* MgCu2Se2 in P-4m2, tetragonal, -0.5% uniaxial strain along [100]: GGA-PBE unit-cell parameter c 5.371 angstrom, mass per unit volume 5.079 g cm⁻³, ⟨dNN⟩ 2.542 angstrom, shortest Se–neighbor distance in the first coordination shell 2.510 angstrom, longest Se–X distance (X = first-shell neighbor) 2.602 angstrom, average Poisson strain 0.183 %
* MgCdGa4O8 in F-43m: AM05 (remark: doubtful: it includes the strain energy of another functional's geometry) ΔEf -1.99 eV per atom
* PtTa4C4Sn in P3m1, trigonal, at 3 GPa: PET-MAD-S 1.6 (machine-learned potential) mean atomic volume 15.5 Å³/atom
* NaLaPI in P4/mmm: GGA-PBE ΔEf -1.24 eV per atom
* Y3BiO4Se2 in Amm2, orthorhombic, -0.5% biaxial strain in the (010) plane: revPBE CBM effective mass 0.91 m_e
* Pb2ZrTiO6 in Pmm2, +0.5% biaxial strain in the (001) plane: HSE03 computed Eg^dir 3.387 eV
* ordered Sn0.25Si0.75O2 in C2, monoclinic, +0.5% uniaxial strain along [001]: LDA unit-cell parameter a 7.007 angstrom, b-axis length 6.949 angstrom, unit-cell parameter c 7.112 angstrom, mass per unit volume 3.174 g cm⁻³, ⟨dNN⟩ 1.645 angstrom, shortest Si–neighbor distance in the first coordination shell 1.612 angstrom
* Ga3AlP2As2 in Amm2, +2.4% uniaxial strain along [010]: HSE06@PBE computed Eg^dir 1.632 eV
* HfWTi2O8 in Pmmm, orthorhombic, +2.4% biaxial strain in the (001) plane: GGA-PBEsol longest W–X distance (X = first-shell neighbor) 2.006 angstrom, strain component in the direction normal to (001) -1.116 %
* 1T-SnSe2 in P-3m1, -1% biaxial strain in the (0001) plane: vdW-DF mean atomic volume 30.0 Å³/atom [experiment: unstrained SnSe2 (P-3m1): volume 25.64 Å³/atom (diffraction)]
* CeZr in R-3m, rhombohedral: PET-OMat-S (machine-learned potential) C44 13.73 GPa, polycrystalline Poisson's ratio ν (Hill average) 0.361, polycrystalline P-wave velocity 3.225 km/s, vt (polycrystal) 1.502 km/s, Debye temperature ΘD from the average sound velocity 171.0 K
* Pb2HfNbO6 in P4/mmm, tetragonal, -1.5% biaxial strain in the (001) plane: GGA-PBEsol unit-cell parameter a 4.010 angstrom, unit-cell parameter c 8.238 angstrom, mass per unit volume 9.800 g cm⁻³, ⟨dNN⟩ 2.176 angstrom, shortest Hf–neighbor distance in the first coordination shell 2.005 angstrom, longest Hf–X distance (X = first-shell neighbor) 2.089 angstrom
* AlB5N6 in P-62m, hexagonal, +3% uniaxial strain along [1-100]: r²SCAN (remark: doubtful) CBM effective mass 0.72 m_e
* Mg4Sn2SiGeO12 in R3, rhombohedral: rigid-ion Morse (force field) Voigt–Reuss–Hill shear modulus 99.93 GPa, Hill Young's modulus EH 258.0 GPa, C11 353.5 GPa, C12 136.1 GPa, C13 131.8 GPa, C33 344.9 GPa
* YInN2 in I41/amd, tetragonal: LDA mean atomic volume 13.2 Å³/atom
* Ta2W3CN4 in P-6m2: GGA-PBEsol C33 750.2 GPa, C44 131.6 GPa, polycrystalline Poisson's ratio ν (Hill average) 0.292, polycrystalline P-wave velocity 6.275 km/s, vt (polycrystal) 3.404 km/s, Debye temperature ΘD from the average sound velocity 517.3 K
* HfZrGe2O8 in Pmm2: HSE06@PBE computed energy band gap 2.41 eV
* FeIr3 in Pm-3m, cubic: r²SCAN+rVV10 (remark: not the ground state) DOS within ~0.2 eV of EF 0.829 states/eV per atom, spin polarisation in the vicinity of the Fermi level 25.16 %, Voigt–Reuss–Hill shear modulus 165.1 GPa, Hill Young's modulus EH 422.7 GPa, C11 462.1 GPa, C12 249.8 GPa
* ordered Ge0.25Si0.75O2 in C2/m, monoclinic: revPBE computed Eg^dir 3.971 eV
* BaSrHf2O6 in Fm-3m, cubic: LDA computed energy band gap 3.48 eV
* Mg3NiGe2O8 in P-3m1: PBE+U ΔEf -2.40 eV per atom
* GeNbCSn in Pmm2, orthorhombic: MACE-MPA-0 (machine-learned potential) (remark: doubtful: it relaxed to a cell whose proportions differ from the given one's by over 8%; without LO-TO splitting) highest Γ-point phonon frequency 437 cm^-1
* Li2NiMn3O8 in R-3m, rhombohedral, +1% biaxial strain in the (0001) plane: GGA-PBE (remark: not the ground state; doubtful: the gap is so narrow that the bands may be crossed or inverted) computed energy band gap 0.04 eV
* SrHfAs6 in Cm, monoclinic: r²SCAN (remark: doubtful: it includes the strain energy of another functional's geometry) ΔEf -0.43 eV per atom